First-principles data

PdV5 (Cmmm, no. 65) was studied in HSE06 hybrid DFT (remark: without LO-TO splitting), where its highest zone-center phonon equals 303 cm-1. Within r2SCAN meta-GGA, BGa3P4 (P-4m2, no. 115) is found to have a transverse speed of sound in a polycrystal of 4.175 km/s and an elastic Debye temperature of 525.7 K. Within DD-RSH-CAM, AuAsO2 (P21/m) (+1.6% biaxial strain in the (001) plane) is found to have a computed smallest direct gap of 3.281 eV. Within DD-PBE0, CsORb (F-43m, no. 216) is found to have an onset of strong absorption (10 per μm) of 4.466 eV, a reflectance at 589 nm of 9.028 %, a refractive index at 589 nm of 1.859, an extinction coefficient at 589 nm of 0.000, a refractive index at 193 nm of 1.947 and an extinction coefficient at 193 nm of 0.145. AgSSb (C2/m, no. 12) (under 4.5 GPa) was studied in DFT (PBEsol), where its lowest optical phonon at the zone centre (negative if imaginary) equals 46.89 cm⁻¹. TiNb2B4 (Immm) was studied in PET-OMAD-S (machine-learned potential) (remark: without LO-TO splitting), where its highest zone-center phonon equals 833 cm-1. YPd7 (Fm-3m) was studied in r2SCAN meta-GGA, where its resistivity at 300 K equals 11 μΩ cm. AsN2PTa4 (P-6m2, no. 187) was studied in DFT (PBEsol), where its volume equals 13 Å³/atom. Within HSE06 hybrid DFT, zinc-blende CdS (F-43m) (remark: without LO-TO splitting) is found to have a highest zone-center phonon of 227 cm-1. As measured, CdS (F-43m) has a highest zone-centre phonon of 246 cm⁻¹ (film, 4.1 nm, 100 K, in situ resonant Raman). In5AgS8 (F-43m) was studied in DFT (PBEsol), where its volume equals 23 Å³/atom. Within r2SCAN meta-GGA, In4P3Sb (P-43m, no. 215) is found to have a hole mass (harmonic mean over directions) of 0.091 m_e. MgO4Ru (Pnc2, no. 30) was studied in HSE06 hybrid DFT (remark: doubtful: it relaxed to a cell whose proportions differ from the given one's by over 8%), where its computed smallest direct gap equals 1.097 eV. Hf2PdIn (P4/mmm) (on the lattice of Hf2CuIn) was studied in r2SCAN meta-GGA (remark: doubtful), where its resistivity from phonons at 300 K (in the basal plane) equals 42.92 μΩ cm, its resistivity from phonons at 300 K (along c) equals 29.09 μΩ cm, its electron-phonon coupling constant λ equals 0.654 and its electrons' mean free path at 300 K equals 3.648 nm. InKS2 (I-4m2, no. 119) was studied in DFT (PBEsol), where its static dielectric constant equals 11. Within r2SCAN+D3(BJ)-ATM, AlIn3P4 (I-42m, no. 121) (biaxial ε∥ = -2.4%, (100) plane) is found to have a mean electronic relative permittivity of 8.855 and a long-wavelength refractive index (mean over directions) of 2.976. Within DFT (PBEsol), AsGaS4 (I-4, no. 82) (under 1.5 GPa) is found to have a volume of 22 Å³/atom.